First-principles data

| Formula | Space group | System | Functional | Remark | Result | experiment |
|---|---|---|---|---|---|---|
| Co2Fe3 | R-3m | - | r²SCAN | - | incompressibility 209 GPa | - |
| Fe7Co3LiGeO16 | R3m | - | r2SCAN+U | the magnetic order is undecided | net magnetization 1.14 μB per atom | - |
| (011) SnInV4Nb2 surface | Amm2 | - | r²SCAN | - | specific surface energy 1.61 J/m^2 | - |
| Bi2PN | P-1 | - | r2SCAN+rVV10 | - | ρ 7.81 g/cc; signed distance to the hull of all other phases (positive above) 51 meV atom⁻¹; cohesive energy of the solid 3.49 eV atom⁻¹; density of states at the Fermi energy 0.03 per eV per atom | - |
| Ag2OF | Pnna | - | r²SCAN | - | atomic volume 14.4 Å^3/atom | - |
| Bi2O3 | R3 | - | r²SCAN | - | incompressibility 20 GPa | Bi2O3 (alpha, monoclinic, P21/c): bulk modulus = 85.4 GPa (powder, 300 K, high-pressure synchrotron XRD) |
| Mn3TcTh2 | R-3m | - | r²SCAN | - | net magnetization 0.56 μB per atom | - |
| chalcopyrite ZnSiN2 | - | - | HSE06 | - | computed lowest direct bandgap 4.76 eV | - |
| In2FeSiSe6 | P21 | - | r2SCAN+rVV10 | - | atomic volume 26.6 Å^3/atom | - |
| SrMg2Se4 | Immm | - | AFQMC on cohesion (with the RPA's size correction) | - | atomisation energy per atom calculated with AFQMC 3.63 eV atom⁻¹; ratio of the correlation contribution to the total cohesive energy 37 % | - |
| Pt2NiScLa2C4 | Pm | - | r²SCAN | - | formation energy from the elements -0.56 eV atom⁻¹ | - |
| CuHfAsSe | P3m1 | element: Cu | r2SCAN, harmonic | - | single-axis r.m.s. atomic displacement √⟨u²⟩ of Cu at T = 298 K (r2SCAN meta-GGA) 0.094 angstrom | - |
| MnTa2Mg | C2/m | - | r²SCAN | - | net magnetization 0.00 μB per atom | - |
| VHf3Mg4N8 | R-3m | - | r²SCAN | the magnetic order is undecided | net magnetization 0.06 μB per atom | - |
| MnGe2O6 | P42/mnm | - | r²SCAN | - | altermagnetic (AM) stabilisation energy ΔE = min(E_non-AM) − min(EAM) -5.3 meV per magnetic atom | - |
| (001) SrO2 surface | P1 | - | r²SCAN | - | specific surface energy 0.39 J/m^2 | - |